Simulation summary

We ran DFT (PBE) on indium phosphide (Cmc21) and found that its calculated bandgap is 0.53 eV. In experiments on InP (sphalerite, F-43m), the band gap is 1.3 eV. We ran HSE03 on PbSnSSe (R3m) and found that its calculated bandgap is 0.32 eV. We ran HSE03 on a mercury(11-20) slab (P63/mmc) (21.1 Å film) and found that its calculated bandgap is 0.00 eV. As measured, bulk Hg (solid, R-3m) has a band gap of 0 eV (a metal, no gap). When the (11-20) surface of alpha-LiGaO2 (R-3m) (4.4 Å film) is calculated with HSE06@PBE, the calculated bandgap is 3.66 eV. Measurements on bulk LiGaO2 (Pna21) find a band gap of 5.6 eV (powder, optical band gap). We ran DFT (PBE) on a HfSiC2(11-20) slab (R3m) (9.9 Å film) and found that its calculated bandgap is 0.77 eV. When a slab cut parallel to the (10-10) plane of AgTiGe (about 12 Å thick (on the ordered crystal's own axes), with Zn for the outermost Ag) is calculated with DFT (PBEsol), the calculated bandgap is 0.00 eV. We ran HSEsol on the (11-20) surface of Zn2SeTe (P3m1) (6.2 Å film) and found that its calculated bandgap is 2.95 eV. Measurements on bulk ZnSe0.5Te0.5 (alloy, F-43m) find a band gap of 2.12 eV. When a Ge4Si3C(11-20) slab (P3m1) (3.7 Å film) is calculated with DFT (PBEsol), the calculated bandgap is 0.62 eV. When SnSi (Imm2) is calculated with hybrid DFT (HSE06), the calculated bandgap is 0.38 eV. We ran DFT (PBE) on layered hexagonal scandium nitride and found that its calculated bandgap is 0.46 eV. When ScN (Fm-3m) is measured, the band gap is 0.9 eV. When a Fe2PtNi(110) slab (Pmmm) (8.5 Å film) is calculated with DFT (PBEsol), the calculated bandgap is 0.00 eV. When a monoclinic hafnia(001) slab (P21/c) (7.9 Å film) is calculated with HSE06+D3(BJ), the calculated bandgap is 5.86 eV. In experiments on bulk HfO2 (monoclinic, P21/c), the band gap is 5.7 eV. When MgZn3F8 (Immm) is calculated with DFT (PBEsol), the calculated bandgap is 3.94 eV. We ran DFT (PBE) on the (110) surface of CsCl-type MgPd (Pm-3m) (11.3 Å film) and found that its calculated bandgap is 0.00 eV. We ran PBE+D3(BJ) on an ultrathin sheet of Sn4TeS3Se4 (P3m1) (2 layers) and found that its calculated bandgap is 0.56 eV. We ran DFT (PBEsol) on a pyrite-type iron diselenide(001) slab (5.7 Å film) (remark: doubtful: the gap is so narrow that the bands may be crossed or inverted) and found that its calculated bandgap is 0.14 eV. When bulk FeSe2 (Pnnm) is measured, the band gap is 0.9 eV. We ran DFT (PBEsol) on a ferroelectric lithium tantalate(11-20) slab (5.1 Å film) and found that its calculated bandgap is 3.87 eV. As measured, bulk LiTaO3 (R3c) has a band gap of 4.7 eV. When a CoAgCu3(010) slab (Imm2) (7.2 Å film) is calculated with DFT (PBEsol), the calculated bandgap is 0.00 eV. We ran GLLB-SC on SrSiN2 (Cmce) and found that its calculated bandgap is 5.17 eV. Experimentally, SrSiN2 (P21/c) has a band gap of 4.2 eV (powder, diffuse reflectance). We ran vdW-DF-cx on nickel gallium sulfide (P-3m1) (remark: doubtful: the smearing may have much effect on the result) and found that its calculated bandgap is 0.00 eV. Measurements on it find an optical gap of 1.5 eV (trigonal layered, single crystal, reflectance with Kramers-Kronig analysis). We ran DFT (PBE) on a wurtzite gallium nitride(10-10) slab (P63mc) (11.2 Å film) and found that its calculated bandgap is 1.47 eV. Experimentally, bulk GaN (wurtzite, P63mc) has a band gap of 3.44 eV (300 K). When a Ga4AlP5(100) slab (I-4) (17.4 Å film) is calculated with DFT (PBE), the calculated bandgap is 1.19 eV. We ran PBE+D3(BJ) on Sn4Se3S5 (Cm) and found that its calculated bandgap is 0.89 eV. As measured, SnS1.25Se0.75 (alloy, P-3m1) has an optical gap of 1.71 eV (300 K, piezoreflectance). We ran DFT (r2SCAN) on a CdZn2S2Se(11-20) slab (P3m1) (3.9 Å film) and found that its calculated bandgap is 2.86 eV. We ran DFT (PBE) on the (010) surface of Ni2AuAg (C2/m) (6.9 Å film) and found that its calculated bandgap is 0.00 eV. When WSTe (Cm) is calculated with PBE+D3(BJ), the calculated bandgap is 0.89 eV. We ran optB88-vdW on an ultrathin sheet of NbWS2Se2 (Cm) (1 layer) and found that its calculated bandgap is 0.00 eV. When an ultrathin sheet of tungsten trisulfide (P4/ncc) (1 layer) is calculated with GLLB-SC, the calculated bandgap is 1.76 eV. When an ultrathin sheet of boron trioxide (R-3c) (2 layers) is calculated with HSE06@PBE, the calculated bandgap is 7.12 eV. Experiment gives bulk B2O3 (amorphous) an optical gap of 7.2 eV. We ran PBE0@PBE on the (110) surface of antifluorite Rb2Se (Fm-3m) (17.2 Å film) and found that its calculated bandgap is 3.10 eV. When a Cs2RbI3(110) slab (I4/mmm) (11.3 Å film) is calculated with HSE06@PBE, the calculated bandgap is 4.84 eV. We ran GW (G₀W₀@PBE) on AlInP2 (P-4m2) and found that its calculated bandgap is 2.09 eV. In the lab, Al0.5In0.5P (alloy, F-43m) shows a smallest direct gap of 2.69 eV (film, 5 K).